Computed values

## hexagonal close-packed Ni, under biaxial strain of -1.5% in the (0001) plane
rSCAN results
net magnetic moment: 0.67 μB per atom
expt.: unstrained Ni (Fm-3m): saturation moment per atom 0.6 μB (bulk value)

## Pt7Co6Fe [P4/mmm]
WC results
net magnetic moment: 1.22 μB per atom

## GaAlV2O6 [R3]
PW91 results
net magnetic moment: 0.40 μB per atom

## GaFeCo2 [Fm-3m]
LDA results
net magnetic moment: 1.21 μB per atom
expt.: saturation moment per atom 1.292 μB

## L12 Pt3V
PBE results
net magnetic moment: 0.31 μB per atom
expt.: saturation moment per atom 0.025 μB (4.2 K, high-field magnetization to 150 kOe)

## GaFe2Mn [I4/mmm], biaxially strained by +2.25% in the (001) plane, cell otherwise fixed
PBEsol results
net magnetic moment: 0.00 μB per atom

## CoIrMo2 [P3m1]
PBEsol results
net magnetic moment: 0.15 μB per atom

## VSnTe4 [P3m1], spins ferromagnetic
LDA (VWN) results
net magnetic moment: 0.24 μB per atom

## CoLu4Li [F-43m]
PBE results
net magnetic moment: 0.00 μB per atom

## Pt4CoFe3 [C2/m], +0.5% uniaxial deformation along [001]
PBEsol results
net magnetic moment: 1.54 μB per atom

## 1T-VTe2 [P-3m1]
PBE+D3(BJ) results
net magnetic moment: 0.24 μB per atom

## Cr3WO8 [Pm], under biaxial strain of -1.5% in the (001) plane
optB88-vdW results
remark: doubtful: the k-mesh, or the interpolation on it, may be too coarse
net magnetic moment: 0.62 μB per atom

## Pt2VS6 [C2/m]
PBE+D3(BJ) results
net magnetic moment: 0.13 μB per atom

## CoFeMn [I4mm], uniaxial [100] strain of +2%, laterally clamped
PBEsol results
net magnetic moment: 2.16 μB per atom

## CrTiN2 [P3m1]
r2SCAN+rVV10 results
net magnetic moment: 0.69 μB per atom

## Ni2CoMo [F-43m]
PBE results
net magnetic moment: 0.20 μB per atom

## CuInCo [P3m1]
r2SCAN results
net magnetic moment: 0.00 μB per atom

## MnTe [Fm-3m]
HSEsol results
remark: not the ground state
net magnetic moment: 2.48 μB per atom

## Fe2CoNi [R-3m]
PBEsol results
net magnetic moment: 1.77 μB per atom

## Ni3Co3FeMn [P-4m2], under biaxial strain of +1.2% in the (001) plane
PBEsol results
net magnetic moment: 1.40 μB per atom

## VTiO3 [R-3]
PBEsol results
remark: not the ground state
net magnetic moment: 0.26 μB per atom

## ReMoTe4 [P-6m2]
LDA results
net magnetic moment: 0.00 μB per atom

## SrCaVO4 [I4mm]
LDA results
net magnetic moment: 0.11 μB per atom

## Al7Zn3Eu [R-3c]
PBE+U results
net magnetic moment: 0.65 μB per atom

## Bi2CoAlO6 [Pmm2], -2.4% biaxial strain in the (001) plane
SCAN results
remark: not the ground state
net magnetic moment: 0.40 μB per atom

## CoSrC2O6 [C2/m]
PBE+U results
net magnetic moment: 0.00 μB per atom

## RuIrCl6, ultrathin sheet, uniaxial strain εxx = +2%, x ∥ shortest lattice vector
PBEsol results
net magnetic moment: 0.12 μB per atom

## VYTe4 [P-6m2], 1.5 GPa
PBE results
net magnetic moment: 0.17 μB per atom

## NiPt2Fe [P4/mmm], -1.2% uniaxial deformation along [001]
PBE results
net magnetic moment: 1.06 μB per atom

## HfVTi2O8 [Cmm2]
SCAN results
net magnetic moment: 0.08 μB per atom

## NiCrPO5 [C2/c]
r2SCAN results
net magnetic moment: 0.00 μB per atom

## Sc2BiFeO6 [Cm], +2% biaxial strain in the (001) plane
PBE results
net magnetic moment: 0.50 μB per atom